Cd5S4Se (Cm), +2% biaxial strain in the (010) plane; DFT-PBEsol; volume: 26.0 Å³ per atom
cubic CuCr2O4; DFT (LDA); largest spin moment on one atom: 2.516 μB [experiment: CuCr2O4 (Fddd): ordered moment = 2.61 μB (for Cr, 2 K, neutron powder diffraction)]
Pd6GeSi2 (No. 174), +1% [0001] uniaxial strain; MACE-MPA-0 (machine-learned potential); volume: 14.8 Å³ per atom
ordered TiSi0.5Ge0.5O4 (No. 44), (001)-plane biaxial strain: -1%; DFT-PBEsol; theoretical smallest direct gap: 1.431 eV
ordered Hf0.5Zr0.5Ni3 (No. 187), (10-10)-plane biaxial strain: -1.5%; DFT-PBEsol; lattice constant c: 4.178 Å; density: 10.51 g/cm³; mean distance to the nearest neighbour: 2.470 Å; shortest distance from Zr to its first shell of neighbours: 2.572 Å; longest distance from Zr to its first shell of neighbours: 2.641 Å; strain normal to the (10-10) plane: 1.329 %
Al2NP (No. 115); DFT-PBE; lattice constant a: 3.503 Å; lattice constant c: 4.915 Å; density: 2.725 g/cm³; mean distance to the nearest neighbour: 2.075 Å; shortest distance from N to its first shell of neighbours: 1.999 Å; longest distance from N to its first shell of neighbours: 1.999 Å
Sc2InN3 (No. 139), -0.75% [001] uniaxial strain; DFT-PBE; energy relative to the unstrained cell: 0.542 meV/atom; uniaxial stress, positive in tension: -1.877 GPa
Ga3As3H2, 2D form; DFT-PBEsol (remark: doubtful); electron affinity: 2.93 eV